sellaite (MgF$_2$) by r2SCAN+D4 -> calculated lowest direct bandgap 8.116 eV [lab value: band gap = 12.4 eV (reflectance)]
La2PdO2 in I4/mmm by HSEsol -> calculated lowest direct bandgap 0.547 eV